{"compound": "Y2ZnAl3", "space_group": "P6_3/mmc", "method": "LDA", "volume [Å³ per atom]": 18.8}
{"compound": "half-Heusler HfPtGe", "system": "at 5 GPa", "method": "PBEsol", "remark": "without LO-TO splitting", "top optical phonon [cm⁻¹]": 194}
{"compound": "RbBaAs", "space_group": "P6_3/mmc", "method": "optPBE-vdW", "energy of formation [eV per atom]": -0.85}
{"compound": "CsSrCO3F", "space_group": "P-6m2", "system": "under biaxial strain of +1.5% in the (11-20) plane, other dimensions fixed", "method": "GAM", "mean electronic relative permittivity": 2.470, "long-wavelength refractive index (mean over directions)": 1.571}
{"compound": "ZrNbV4", "space_group": "F-43m", "system": "under uniaxial strain of +1% in the [111] direction, other dimensions fixed", "method": "PBEsol", "lowest optical phonon at the zone centre (negative if imaginary) [cm⁻¹]": 169.3}
{"compound": "Hf6SeS5", "space_group": "P-62m", "method": "LDA", "theoretical band gap [eV]": 0.00}
{"compound": "Mg2ScWO6", "space_group": "R3", "method": "WC", "density of states within about 0.4 eV of the Fermi level [states/eV per atom]": 0.541}
{"compound": "Ru3RhSn8", "space_group": "P422", "system": "+2% (100) biaxial strain", "method": "r2SCAN", "remark": "without LO-TO splitting", "top optical phonon [cm⁻¹]": 216}
{"compound": "Ca3CuAg2", "space_group": "P4/mmm", "method": "r2SCAN", "density [g/cm³]": 4.609, "mean distance to the nearest neighbour [Å]": 3.132, "lattice constant a [Å]": 3.624, "lattice constant c [Å]": 10.96, "mean distance from the Cu site to its 8 nearest neighbours [Å]": 3.091}
{"compound": "Cs2SnClBr5", "space_group": "I4mm", "method": "TASK", "mean electron mass [electron masses]": 0.69}
{"compound": "InB3N4", "space_group": "P-43m", "system": "-1% (111) biaxial strain", "method": "LDA", "theoretical band gap [eV]": 3.31}
{"compound": "Ag3Zn5", "space_group": "Cmmm", "method": "MACE-MPA-0 (machine-learned potential)", "remark": "doubtful: it relaxed to a cell whose proportions differ from the given one's by over 8%", "shear modulus (Hill average) [GPa]": 20.53, "Young's modulus (Hill average) [GPa]": 56.53, "Poisson's ratio (Hill average)": 0.377, "longitudinal speed of sound in a polycrystal [km/s]": 3.482, "transverse speed of sound in a polycrystal [km/s]": 1.549, "elastic Debye temperature [K]": 207.5}
{"compound": "Ca3GeS4", "space_group": "Pmm2", "method": "PET-OMat-S (machine-learned potential)", "volume [Å³ per atom]": 22.9}
{"compound": "CaZn", "space_group": "Pm-3m", "method": "r²SCAN+rVV10", "density of states within about 0.2 eV of the Fermi level [states/eV per atom]": 0.613, "mean Fermi velocity [10⁵ m/s]": 7.018, "Drude plasma energy (mean over directions) [eV]": 6.352, "resistivity times mean free path, ρλ (mean over directions) [10⁻¹⁶ Ω m²]": 10.06}
{"compound": "FeCoB", "space_group": "Ima2", "method": "HSE06", "density of states within about 0.4 eV of the Fermi level [states/eV per atom]": 0.311, "spin polarisation near the Fermi level [%]": -37.02, "largest spin moment on one atom [μB]": 3.186}
{"compound": "fluorine", "space_group": "P6_3/m", "method": "LDA", "remark": "without LO-TO splitting", "top optical phonon [cm⁻¹]": 976}
{"compound": "Cs3Rb5Te4", "space_group": "Pm", "method": "HISS+SOC", "volume [Å³ per atom]": 49.6}
{"compound": "A15 niobium-germanium", "method": "HSE06", "density of states within about 0.2 eV of the Fermi level [states/eV per atom]": 1.150}
{"compound": "Hg2PtCu3", "space_group": "P-3m1", "method": "PET-OMat-S (machine-learned potential)", "remark": "without LO-TO splitting", "top optical phonon [cm⁻¹]": 166}
{"compound": "MgPb2SSe2", "space_group": "P-3m1", "method": "MACE-MPA-0 (machine-learned potential)", "bulk modulus [GPa]": 51}
{"compound": "ZrTiSi2", "space_group": "Amm2", "method": "HSE06", "transverse speed of sound in a polycrystal [km/s]": 4.397, "elastic Debye temperature [K]": 574.9}
{"compound": "TaAlF6", "space_group": "Fm-3m", "method": "HSE06", "density [g/cm³]": 2.781, "mean distance to the nearest neighbour [Å]": 2.002, "lattice constant a [Å]": 9.161}
{"compound": "TiGeO4", "space_group": "I-4m2", "system": "-3.6% biaxial strain in the (110) plane", "method": "HISS", "lowest optical phonon at the zone centre (negative if imaginary) [cm⁻¹]": 190.4}
{"compound": "Ti6ZnAs2", "space_group": "P-62m", "method": "PBEsol", "lowest optical phonon at the zone centre (negative if imaginary) [cm⁻¹]": 123.5, "resistivity from phonons at 300 K (in the basal plane) [μΩ cm]": 112.3, "resistivity from phonons at 300 K (along c) [μΩ cm]": 25.77, "electron-phonon coupling constant λ": 0.342, "electrons' mean free path at 300 K [nm]": 3.762}
{"compound": "tungsten diphosphide", "space_group": "C2/m", "method": "HSE06", "volume [Å³ per atom]": 14.4, "measured": "volume = 14.60 Å³/atom (diffraction)"}
{"compound": "PtSSe", "space_group": "P3m1", "method": "optB86b-vdW", "volume [Å³ per atom]": 19.3}
{"compound": "W2NiAl3", "space_group": "R-3m", "system": "-3% strain applied along the [0001] axis", "method": "CHGNet 0.3.0 (machine-learned potential)", "volume [Å³ per atom]": 14.0}
{"compound": "TaIr4Al5", "space_group": "P4/mmm", "method": "OFR2", "volume [Å³ per atom]": 14.0}
{"compound": "Ag8SF6", "space_group": "R-3", "method": "PBEsol", "remark": "without LO-TO splitting", "top optical phonon [cm⁻¹]": 368}
{"compound": "Ti3PtS3Se5", "space_group": "P3m1", "method": "vdW-DF2", "volume [Å³ per atom]": 23.7}
{"compound": "BaSrAuO2I", "space_group": "C2/m", "method": "HSE06", "theoretical band gap [eV]": 3.44}
{"compound": "NiGaO3", "space_group": "P63/mmc", "system": "-1% biaxial strain in the (11-20) plane", "method": "PBEsol", "net moment [μB per atom]": 0.20}